Computed values

## BiWO₄F (P2₁/c, #14)
r²SCAN+rVV10 results
bulk modulus: 76 GPa

## Zr3AlC3 (P63/mmc)
r2SCAN results
bulk modulus: 192 GPa

## ScZr3N3 (Cm)
PBEsol results
bulk modulus: 196 GPa

## orthorhombic Gd₂TiO₅
r2SCAN results
bulk modulus: 142 GPa

## WP (I41md)
r2SCAN results
bulk modulus: 258 GPa

## TiNbSi₂Te₂ (P4mm, #99)
r²SCAN+rVV10 results
bulk modulus: 59 GPa

## LaLu3Ti4O14 (R32)
PBEsol results
bulk modulus: 145 GPa

## Ca₂CuWO₆ (P1̄, #2)
r²SCAN+U results
bulk modulus: 139 GPa

## SrBiO₂I (Pnma, #62)
r²SCAN+rVV10 results
bulk modulus: 45 GPa

## Nb2ReRu (Fm-3m)
r2SCAN results
bulk modulus: 265 GPa

## zinc tin antimonide (I4̄2d, #122)
r²SCAN+rVV10 results
bulk modulus: 50 GPa
experimental value: bulk modulus 52.6 GPa (polycrystal, from pulse-echo speeds of sound extrapolated to zero porosity)

## Sc₁₅Os₅C₁₉ (P1̄, #2)
r²SCAN+rVV10 results
bulk modulus: 198 GPa

## rhombohedral perovskite mercury titanate (R3̄c, #167)
r²SCAN+rVV10 results
bulk modulus: 211 GPa

## scheelite-type LuVO4 (I41/a)
r2SCAN results
bulk modulus: 166 GPa
experimental value: LuVO4 (I41/amd): bulk modulus 147 GPa (powder, high-pressure X-ray diffraction in methanol-ethanol)

## Te₃Se₄ (C2/c, #15)
r²SCAN+rVV10 results
bulk modulus: 22 GPa

## CuNi3O4 (I4/mmm)
r²SCAN+U results
bulk modulus: 205 GPa

## Cs₄FeWO₈ (P2₁/m, #11)
r²SCAN+U results
bulk modulus: 24 GPa

## Cr₂Ti₂O₇ (P1̄, #2)
r²SCAN+U results
bulk modulus: 202 GPa

## In5S7 (C2/m)
r2SCAN results
bulk modulus: 44 GPa

## Sc₃Os₃BeGe₂ (P6̄2m, #189)
r2SCAN results
bulk modulus: 174 GPa

## germanium tetrabromide (P2₁/c, #14)
r²SCAN+rVV10 results
bulk modulus: 8 GPa

## Lu2Cu6In3GaO12 (P-31m)
r²SCAN+U results
bulk modulus: 141 GPa

## Al₃SnGeSb₃ (R3m, #160)
r²SCAN+rVV10 results
bulk modulus: 57 GPa

## Ag3SbS4 (Pmn21)
r2SCAN results
bulk modulus: 51 GPa